Computed values

TASK gives the (101) surface of iron indium sulfide (FeIn₂S₄) (I4̄2m) (14.8 Å thick layer) a largest spin moment on one atom of 3.479 μB. r2SCAN+D3(BJ) predicts that Ir substituting for Ta in Ta2O5 (Cmmm) (1 in 8) (remark: doubtful: differences from other cells or methods may come from unequal k-meshes, smearings or other settings) has a largest spin moment on one atom of 0.823 μB. PBEsol predicts that FeSb2F8 (C2/m) has a largest spin moment on one atom of 3.495 μB. r2SCAN+rVV10 gives the (100) surface of Y2MnAsO8 (I-4m2) (10.6 Å film) a largest spin moment on one atom of 1.512 μB. TASK predicts that a neutral P monovacancy in rubidium sodium copper phosphide (RbNaCuP) (P2₁/m) (32-atom simulation cell) (remark: doubtful: the result may have an error that comes from the set-up or the analysis) has a largest spin moment on one atom of 0.014 μB. r²SCAN predicts that Hf on the Mo site (site 2 of 2) in zinc molybdenum oxide (Zn₃Mo₂O₉) (P2₁/m) (1 out of 4) has a largest spin moment on one atom of 0.456 μB. HSE06+D3(BJ) gives a neutral I monovacancy (site 1 of 2) in NbOBrI₂ (C2) (30-atom simulation cell) (remark: doubtful: differences from other cells or methods may come from unequal k-meshes, smearings or other settings) a largest spin moment on one atom of 0.241 μB. vdW-DF gives Sr3IrO6 (R-3) (remark: not the ground state) a largest spin moment on one atom of 1.510 μB. r²SCAN predicts that Sr₃LaRuZnO₈ (Amm2) has a largest spin moment on one atom of 2.011 μB. AK13 predicts that Ga on the Sn site in tin niobium oxide (Sn₂Nb₂O₇) (C2/m) (25% Ga doping) (remark: doubtful: differences from other cells or methods may come from unequal k-meshes, smearings or other settings) has a largest spin moment on one atom of 0.498 μB. PBEsol+SOC gives Eu₃B₂O₆ (R3̄c) (remark: doubtful) a largest spin moment on one atom of 6.596 μB and a largest orbital moment on one atom, in size of 0.122 μB. PBEsol gives Na2Cu3Ge4O12 (P-1) (remark: not the ground state) a largest spin moment on one atom of 0.612 μB. PBEsol gives the (112̄0) U₂PN₂ surface (P3̄m1) (5.6 Å thick layer) (remark: doubtful) a largest spin moment on one atom of 1.036 μB. BLYP gives GeCu₂O₄ (C2/c) a largest spin moment on one atom of 0.577 μB. Measurements on GeCu2O4 (I41/amd) find an ordered moment of 0.89 μB (for Cu, 2 K, neutron powder diffraction). r²SCAN gives neutral H at an interstitial site in Cs₂LiPO₄ (Cmc2₁) (32-atom simulation cell) (remark: doubtful: the cell's symmetry or starting geometry may have kept it from a lower structure) a largest spin moment on one atom of 0.065 μB. r²SCAN predicts that Zr on the Ca site in scheelite-type calcium molybdate (1 out of 4) (remark: doubtful: the result may have an error that comes from the set-up or the analysis) has a largest spin moment on one atom of 0.464 μB.